r2SCAN meta-GGA run on trirutile MgBi2O6, (001) biaxial strain, ε = +2% (remark: doubtful: two programs disagree under PBEsol) finished: extinction coefficient at 193 nm = 0.608
SCAN+rVV10 run on Sr3RuFe2S9 (P-3m1) finished: density of states within about 0.4 eV of the Fermi level = 0.560 states/eV per atom, spin polarisation near the Fermi level = -37.27 %, largest spin moment on one atom = 3.058 μB
AM05 run on Cu2NiSn (#123) finished: volume = 13.2 Å³ per atom [observed: Cu2NiSn (Fm-3m): volume 13.26 Å³/atom (diffraction)]
DFT (PBEsol) run on ordered Mg0.5Zn0.5Te (#31) finished: volume = 30.5 Å³ per atom
mBEEF run on ordered Mg0.75Hg0.25Te0.25Se0.75 (#44) finished: energy relative to the R3m order = 3.358 meV/atom
r2SCAN meta-GGA run on Zr2Sn (#140) finished: formation energy = -0.51 eV per atom
DFT (PBEsol) run on ZrCoSi (#62), (100) biaxial strain, ε = +1.5% finished: density of states within about 0.4 eV of the Fermi level = 0.731 states/eV per atom, energy relative to the unstrained cell = 7.184 meV/atom, mean in-plane stress, positive in tension = 5.145 GPa
TM run on Mg2NiO3 (Immm) finished: largest spin moment on one atom = 1.547 μB
DFT-LDA run on K2AuAgTe2 (C2/m) finished: volume = 32.7 Å³ per atom
r2SCAN+rVV10 run on Sc2SeTe2 (#160), (0001) biaxial strain, ε = +1.2% finished: mean electron effective mass = 0.61 electron masses
DFT-LDA run on I (I4/mmm), at 6 GPa finished: density of states within about 0.2 eV of the Fermi level = 0.462 states/eV per atom, mean Fermi velocity = 13.05 10⁵ m/s
HSE06 hybrid DFT run on GeSnC (P2/c) (remark: doubtful: the cells may differ in a second way, such as a distortion that only some of them made, so their differences needn't come from the stated change) finished: density of states within about 0.4 eV of the Fermi level = 0.046 states/eV per atom
SevenNet-l3i5 (machine-learned potential) run on Cs2LiCoF6 (#164) finished: shear modulus (Hill average) = 8.83 GPa, Young's modulus (Hill average) = 23.54 GPa, elastic constant C11 = 38.63 GPa, elastic constant C12 = 17.03 GPa, elastic constant C13 = 7.69 GPa, elastic constant C33 = 71.24 GPa
DFT-LDA run on MgLi2SiTe4 (#121) finished: computed smallest direct gap = 1.368 eV
HSE06 hybrid DFT run on Bi2LaGaO6 (#146) finished: computed smallest direct gap = 4.218 eV, median energy of the optical transitions = 8.033 eV
HSE06 hybrid DFT run on TaRh2Co (#40) (remark: without LO-TO splitting) finished: highest zone-center phonon frequency = 277 cm⁻¹
DFT (PBEsol) run on MgCdSeTe (R3m), -1% biaxial strain in the (10-10) plane finished: energy relative to the unstrained cell = 1.262 meV/atom, mean in-plane stress, positive in tension = -0.613 GPa
HSE06 hybrid DFT run on LaOs2Hg2C (#123), keeping the LaOs2Zn2C lattice finished: density of states within about 0.2 eV of the Fermi level = 0.358 states/eV per atom
r2SCAN meta-GGA run on YSc2Au3 (#123) finished: computed band gap = 0.00 eV
DFT (PBEsol) run on Pt3CuAl4 (#47) finished: volume = 14.0 Å³ per atom
SOGGA run on GaBi5 (#15), 6 GPa finished: reflectance at 589 nm = 78.66 %, refractive index at 589 nm = 2.358, extinction coefficient at 589 nm = 5.738, refractive index at 193 nm = 0.344, extinction coefficient at 193 nm = 2.237
r2SCAN meta-GGA run on YNiIn (P-62m) finished: density of states within about 0.2 eV of the Fermi level = 0.751 states/eV per atom
r2SCAN+rVV10 run on ordered WSe1.6Te0.4 (#156), keeping the Pt5Se8Te2 lattice finished: mean distance to the nearest neighbour = 2.607 Å, mean distance from the W site to its 6 nearest neighbours = 2.620 Å
HSE06 hybrid DFT run on ordered Hf0.25Zr0.75CoPdIn (#215), keeping the HfZr3Co4Ni4In4 lattice finished: computed band gap = 0.00 eV
vdW-DF-C09 run on ordered Mg0.25Cd0.75Te (#160) finished: volume = 34.4 Å³ per atom
r2SCAN+D3(BJ) run on Mo3Pt5 (#123) finished: formation energy = -0.34 eV per atom
MACE-MPA-0+D3(BJ) (machine-learned potential) run on ordered Cs0.5Rb0.5O4Br0.5Cl0.5 (#160) finished: elastic constant C44 = 5.61 GPa, Poisson's ratio (Hill average) = 0.385, longitudinal speed of sound in a polycrystal = 2.489 km/s, transverse speed of sound in a polycrystal = 1.078 km/s, elastic Debye temperature = 135.3 K
DFT (PBEsol) run on V10CuAu (#12), [010], [100] shear strain component = +1.5% finished: density of states within about 0.4 eV of the Fermi level = 1.075 states/eV per atom, energy relative to the unstrained cell = 0.701 meV/atom, shear stress = 1.129 GPa
MACE-MPA-0 (machine-learned potential) run on Li3Mg (#139) finished: formation energy = -0.03 eV per atom
r2SCAN meta-GGA run on ordered MgSn0.5Ge0.5O2 (#8) finished: hole mass (harmonic mean over directions) = 0.791 m_e
r2SCAN meta-GGA run on BiO2 (#15), +3% equibiaxial strain in (100), other strain components zero (remark: doubtful) finished: hole mass (harmonic mean over directions) = 2.493 m_e
r2SCAN meta-GGA run on HfV2In (#123), keeping the HfZr2In lattice (remark: doubtful) finished: mean Fermi velocity = 2.316 10⁵ m/s